AsSeCl [P21/m] | MACE-MPA-0+D3(BJ) (machine-learned potential) | volume 25.4 Å³ per atom
C7H9N [C2/c], at 6 GPa | HSE06+D3 | volume 6.9 Å³ per atom; vs measured: C7H9N (C2/c) at ambient pressure: volume = 9.41 Å³/atom (150 K, diffraction)
BaCu2TiS4 [I222], at 1.5 GPa | r2SCAN | volume 22.2 Å³ per atom
SrCaMgPAs [Cmc21], +1.2% biaxial strain in the (100) plane | mBEEF | volume 26.7 Å³ per atom